{"formula": "UAu4Al", "sg": "F-43m", "xc": "HISS", "calculated band-gap energy [eV]": 0.00}
{"formula": "C22H2F10O2Se3", "sg": "P-1", "xc": "rVV10", "incompressibility [GPa]": 12}
{"formula": "RhIn3", "sg": "P42/mnm, no. 136", "xc": "TASK", "N(E) within ~0.4 eV of E_F [states/eV per atom]": 0.289}
{"formula": "A15 V3Ir", "sg": "Pm-3n, no. 223", "xc": "DFT (PBEsol)", "N(E) within ~0.2 eV of E_F [states/eV per atom]": 0.660}
{"formula": "HfBi2Sb", "sg": "Cmc21, no. 36", "xc": "DFT (r2SCAN)", "unit cell dimension a [Å]": 4.086, "lattice constant b [Å]": 10.75, "c-axis length [Å]": 9.775, "crystal density [g/cc]": 11.11, "average nearest-neighbor distance [Å]": 3.031}
{"formula": "C16H10ZnN4O2", "sg": "P-1", "case": "at 2 GPa", "xc": "r2SCAN+D3(BJ)", "volume per atom [Å^3/atom]": 8.9}
{"formula": "HfNi2Ru4Zn", "sg": "Amm2, no. 38", "xc": "HSEsol", "calculated band-gap energy [eV]": 0.00}
{"formula": "CuMn2InTe4", "sg": "I-42m, no. 121", "xc": "SevenNet-0 (machine-learned potential)", "G_H [GPa]": 10.68, "VRH-averaged elastic modulus E [GPa]": 29.56, "ν_VRH": 0.385, "speed of sound (longitudinal, polycrystalline) [km s⁻¹]": 3.289, "shear sound speed (polycrystalline) [km s⁻¹]": 1.425, "θ_D^el [K]": 151.7}
{"formula": "SrCaPb", "sg": "Pnma, no. 62", "xc": "DFT (PBEsol)", "remark": "doubtful: the gap is so narrow that the bands may be inverted", "hole effective mass (harmonic mean over directions) [m₀]": 0.202}
{"formula": "CoNi3Cu2", "sg": "P-3m1, no. 164", "xc": "PET-OMat-S (machine-learned potential)", "remark": "without LO-TO splitting", "top zone-centre optical mode [cm⁻¹]": 278}
{"formula": "Y2Al3Si2", "sg": "C2/m, no. 12", "case": "(100) in-plane biaxial strain of -2.4%", "xc": "DFT (PBEsol)", "volume per atom [Å^3/atom]": 18.0, "expt.": "unstrained Y2Al3Si2 (C2/m): volume 19.11 Å³/atom (293 K, diffraction)"}
{"formula": "In2SbAl2P5", "sg": "I-4m2, no. 119", "case": "at the lattice parameters of In2GaAl2P5", "xc": "hybrid DFT (HSE06)", "calculated band-gap energy [eV]": 0.00}
{"formula": "VAu2", "sg": "Cmcm, no. 63", "case": "(010) in-plane biaxial strain of +1.2%", "xc": "hybrid DFT (HSE06)", "magnetic moment per atom [μB/atom]": 0.00}
{"formula": "Co4PtAl5", "sg": "P4/mmm, no. 123", "case": "(001) in-plane biaxial strain of +1.6%", "xc": "SG4", "volume per atom [Å^3/atom]": 12.0}
{"formula": "NiAuSn2", "sg": "P21/m, no. 11", "xc": "DFT (PBEsol)", "crystal density [g/cc]": 10.96, "average nearest-neighbor distance [Å]": 2.648, "unit cell dimension a [Å]": 5.889, "lattice constant b [Å]": 3.572, "c-axis length [Å]": 7.401, "β (conventional cell) [°]": 106.3}
{"formula": "BaSrPdAg3Ga4", "sg": "I212121", "xc": "DFT (r2SCAN)", "longest Pd–neighbour distance in the first coordination sphere [Å]": 2.588}
{"formula": "Hf3SSe3Te2", "sg": "Cm, no. 8", "case": "(100) in-plane biaxial strain of -0.8%", "xc": "r2SCAN+D3(BJ)", "longest S–neighbour distance in the first coordination sphere [Å]": 2.527, "strain perpendicular to the (100) plane [%]": 0.752}
{"formula": "SmNiO3", "sg": "Pm-3m, no. 221", "case": "starting from the Pm-3m structure", "xc": "DFT (PBEsol)", "ΔE_f [eV/atom]": -2.04}
{"formula": "SrW2S6", "sg": "C2/m, no. 12", "xc": "DFT (PBEsol)", "calculated lowest direct band-gap energy E_dir [eV]": 0.754}
{"formula": "Pb2IrO4", "sg": "I4/mmm", "xc": "BLYP", "N(E) within ~0.2 eV of E_F [states/eV per atom]": 0.536}
{"formula": "Ti3V3CN5", "sg": "P3m1, no. 156", "xc": "DFT (PBEsol)", "N(E) within ~0.4 eV of E_F [states/eV per atom]": 0.579}
{"formula": "AgHSe", "sg": "Cc, no. 9", "xc": "WC", "hole effective mass (harmonic mean over directions) [m₀]": 0.247, "median optical transition energy [eV]": 3.688}
{"formula": "SrCaY4O8", "sg": "Amm2, no. 38", "case": "(001) in-plane biaxial strain of +1.2%", "xc": "hybrid DFT (HSE06)", "calculated lowest direct band-gap energy E_dir [eV]": 4.778}
{"formula": "NiAs-type IrSn", "xc": "AM05", "calculated band-gap energy [eV]": 0.00}
{"formula": "1T-MnTe2", "sg": "P-3m1", "xc": "rev-vdW-DF2", "lowest optical-branch frequency at the BZ center (negative for an imaginary mode) [cm⁻¹]": 98.11}
{"formula": "Cu2Al3", "sg": "P-3m1", "xc": "EAM (force field)", "volume per atom [Å^3/atom]": 13.7}
{"formula": "Cu2HgZrS2Te2", "sg": "C2, no. 5", "case": "-1.5% axial strain in the [001] direction", "xc": "DFT (PBEsol)", "remark": "doubtful: the gap is so narrow that the bands may be inverted", "effective mass of electrons [m₀]": 0.34}
{"formula": "ZnAl2O4 spinel", "sg": "Fd-3m", "case": "+1.2% biaxial strain in the (111) plane", "xc": "GLLB-SC", "hole effective mass (harmonic mean over directions) [m₀]": 1.090}
{"formula": "CaPbSn4", "sg": "Immm", "xc": "DFT (PBEsol)", "N(E) within ~0.2 eV of E_F [states/eV per atom]": 0.503}
{"formula": "AgZnNbO4", "sg": "C2", "case": "I-4 order", "xc": "DFT (PBEsol)", "unit cell dimension a [Å]": 7.210, "lattice constant b [Å]": 8.668, "c-axis length [Å]": 5.097, "crystal density [g/cc]": 4.866, "average nearest-neighbor distance [Å]": 1.933}
{"formula": "CsRbAgBi", "sg": "P21/m", "xc": "hybrid DFT (HSE06)", "θ_D^el [K]": 103.6}
{"formula": "Co2Pt4AuCu", "sg": "P4mm, no. 99", "xc": "DFT (PBEsol)", "lowest optical-branch frequency at the BZ center (negative for an imaginary mode) [cm⁻¹]": 45.97}